Simulation summary

Formula, Symmetry, System, lab value, Method, Remark, Result
WO3, P213, "(100) surface, on: cation", -, r²SCAN+U, with the H2O split, adsorption energy E_ads of H2O on a surface metal or metalloid cation -1.20 eV; H2O adsorption energy minus NH3 adsorption energy on a metal/metalloid cation 0.38 eV
Li2MgSeSiTe3, Pna21, -, -, "the study of doping limits (r²SCAN, against HSE06's band edges)", -, "n-type pinning energy below the CBM 1.19 eV; E_F − E_V at the p-type doping limit 0.78 eV; min(n-type doping limit below CBM, p-type doping limit above VBM) 0.78 eV"
BNZr2, Cmcm, -, -, r2SCAN meta-GGA, -, mean atomic volume 12.9 A^3/atom
Ni21In2P6, Fm-3m, -, -, r2SCAN meta-GGA, -, density 8.23 g cm⁻³; decomposition energy (negative if stable) -15 meV per atom; E_coh 4.65 eV atom⁻¹; D(E_F) 0.39 per eV per atom
Sr2MgHfO5, Ima2, -, -, HSEsol, -, computed minimum direct band gap 5.37 eV; density 5.93 g cm⁻³; decomposition energy (negative if stable) 67 meV per atom
NaP2S6Y, C2, -, -, r²SCAN+rVV10, -, computed bandgap 2.84 eV
olivine-type Ca2S4Si, -, -, -, DD-r²SCANH, -, DD-r²SCANH E_g(min. direct) − E_g(fundamental) 0.00 eV
CrFePt2, I4/mmm, -, -, r2SCAN meta-GGA, -, density 14.57 g cm⁻³; decomposition energy (negative if stable) 38 meV per atom; E_coh 5.25 eV atom⁻¹; D(E_F) 0.84 per eV per atom
Hf2LaN10Ta2Y3, P1, -, -, r2SCAN meta-GGA, -, density 7.90 g cm⁻³; decomposition energy (negative if stable) 56 meV per atom; E_coh 6.84 eV atom⁻¹
AlGaMgO4, P4122, -, -, r2SCAN meta-GGA, -, E_form -2.84 eV atom⁻¹
FeTi2Zn2(001), I4/mmm, -, -, r2SCAN meta-GGA, -, work function 3.97 eV
HgZn34PtTe36, Pmm2, (010) surface, -, "PET-MAD, on structures that it relaxed and DFT didn't", "on the HgZnPtTe3 side of (010), next to Pt", "energy barrier for dissociating gaseous H2 on the surface from a machine learning force field (MLFF), with structures optimised by the same model 0.96 eV; ΔE‡(H2* dissociation, MLIP//MLIP) 1.01 eV; E_TS for H2 dissociation (relaxed and evaluated with an ML potential) 0.96 eV; dissociative adsorption energy of H2 with fragments on neighboring sites, relaxed and evaluated with a machine-learned potential 0.52 eV"
Al2BiSb, P-4m2, (112) surface, -, RPBE, -, N adsorption energy (RPBE) 0.63 eV
Ca5O8Sc2, C2/m, -, -, r2SCAN meta-GGA, -, modulus of rigidity 78 GPa; modulus of elasticity 191 GPa
Hf3O12Sc4, R3, -, -, HSE06 hybrid DFT, -, computed bandgap 6.00 eV
CuS4Ta16, P-42m, -, -, r2SCAN meta-GGA, -, mean atomic volume 17.4 A^3/atom
spinel CdSc2Se4, -, -, -, r²SCAN+rVV10, -, mean atomic volume 25.3 A^3/atom
DyNi2P2(103), I4/mmm, -, -, RPBE, -, H adsorption energy (RPBE) 0.30 eV; N adsorption energy (RPBE) -0.12 eV; RPBE adsorption energy difference E_ads(H) − E_ads(N) 0.42 eV
L12 Pt3Zn, Pm-3m, (111) surface, -, RPBE, -, H adsorption energy (RPBE) -0.35 eV; CO adsorption energy (RPBE) -1.53 eV; difference in adsorption energy (H minus CO) calculated with the RPBE functional 1.18 eV
rhombohedral perovskite AlLaO3, -, -, "bulk modulus 177 GPa (rhombohedral perovskite, XRD)", HSE06 hybrid DFT, -, bulk modulus calculated with the HSE06 hybrid functional 200 GPa; shear modulus (HSE06) 107 GPa; elastic modulus E at the HSE06 level 272 GPa
Ir7As5Te2Se9, P1, (100) surface, -, r²SCAN+rVV10, may be polar, surface energy 1.27 J/m2
Ag3InK2, Pmma, -, -, r2SCAN meta-GGA, -, E_form -0.08 eV atom⁻¹
GeO6Ti2, Pbcn, "neutral O vacancy defect (VO), O-rich regime", -, r2SCAN meta-GGA, -, formation energy E_f 4.52 eV
LiSr4CuSe2F6, P-4m2, -, -, r2SCAN meta-GGA, -, magnetic moment 0.00 Bohr magnetons per atom